Calculated properties

ordered Hf0.5Zr0.5S1.5Se0.5 [Pm], P_{S} center (site 3 of 3), 1 in 12 by PBE+D3(BJ) → calculated width of the largest electronic gap close to EF 0.392 eV, calculated occupied-unoccupied gap 0.000 eV
Ta2O5, thin (010)-oriented layer, about 13 Å thick by DFT-PBE → EA 4.80 eV
ordered Sc0.4In0.2Al0.4N [R3m], Ge_{In} center, 1 in 4 by r2SCAN+rVV10+SOC (remark: doubtful: it includes the strain energy of another functional's geometry) → substitution energy 0.88 eV
In2AlN3 [P3m1], Ga_{Al} center, 1 in 4 by HSE06@PBE → calculated width of the largest electronic gap close to EF 1.240 eV, calculated occupied-unoccupied gap 1.240 eV
Li, thin (11-20)-oriented layer, about 8 Å thick by DFT (LDA) → WF 3.02 eV
InSe [R3m], 2D form, 2 layers by PBE+D3(BJ) → VBM depth below vacuum 5.64 eV
Ni7Ag [Fm-3m], Va_{Ni}^{×} center (next to 2 Ag and 10 Ni), 32-atom cell, Ni-rich by DFT-r2SCAN → defect formation energy 1.15 eV
ordered AlAs0.75Sb0.25 [R3m], Te_{As} center (site 2 of 3), 1 in 12 by DFT (LDA) (remark: doubtful: it includes the strain energy of another functional's geometry) → substitution energy 0.97 eV
AuAgAl [R3m], (11-20) slab, 5.9 Å film by DFT-PBE (remark: doubtful: it includes the strain energy of another functional's geometry) → E_surf 0.86 J/m^2
FeNi2 [I4/mmm] by MACE-MPA-0 (machine-learned potential) → shear modulus (VRH average) 81.56 GPa, E_Hill 213.6 GPa, second-order elastic constant C11 315.4 GPa, second-order elastic constant C12 82.96 GPa, second-order elastic constant C13 153.1 GPa, second-order elastic constant C33 278.2 GPa
Cr3Si-type Nb3Al by DFT-r2SCAN → electronic DOS in a window of about ±0.4 eV centered on the Fermi energy 1.179 states/eV per atom
ordered HgSe0.5Te0.5 [R3m], (11-20) slab, 6.9 Å film by HSE03 → calculated energy band gap 1.17 eV
Ta2NbC3 [P-62m], (10-11) slab, 10.0 Å film by DFT-r2SCAN → calculated energy band gap 0.00 eV
ZrSSe, 2D form by DFT-HSE06 → VBM depth below vacuum 6.43 eV
Zn2SnGeO6 [R3] by PBE+D3(BJ) (remark: doubtful: it includes the strain energy of another functional's geometry) → ΔH_mix relative to ZnGeO3 (R-3) and ZnSnO3 (R-3) 10.49 meV atom⁻¹
BiSbSeTe2 [P2/m] by PBEsol+D3(BJ) (remark: doubtful: it includes the strain energy of another functional's geometry) → enthalpy of formation -0.22 eV/atom
Ta5Nb [P2/m], (100) slab, 8.5 Å film by DFT-r2SCAN (remark: doubtful: it includes the strain energy of another functional's geometry) → E_surf 2.89 J/m^2
ordered AlP0.6As0.4 [R3m], (11-20) slab, 7.9 Å film by DFT-HSE06 → calculated minimum direct band gap 2.221 eV
HfTa [R-3m] by DFT-PBEsol → cell parameter a 3.027 angstrom, unit cell dimension c 14.83 angstrom, density ρ 15.21 g/cm^3, mean distance to the closest neighbouring atom 3.027 angstrom, shortest interatomic distance 3.027 angstrom
ordered AlSe0.75S0.25 [P3m1], Ge_{Al} center (site 3 of 4), 1 in 16 by HSEsol (remark: doubtful) → cell spin magnetic moment 0.500 μB, maximum local spin moment 0.014 μB
BiSbSe2Te, 2D form by DFT-r2SCAN → VBM depth below vacuum 5.85 eV
WC-type NbN [P-6m2], (11-20) slab, 8.9 Å film by PET-MAD-S 1.6 (machine-learned potential) → E_surf 3.31 J/m^2
sulvanite-type Cu3TaS4 by DFT-PBEsol → cell parameter a 5.436 angstrom [experiment: a = 5.514 Å (powder)]
BaMg2Pb2 [P4/nmm] by DFT-PBE (remark: doubtful: it includes the strain energy of another functional's geometry) → enthalpy of formation -0.36 eV/atom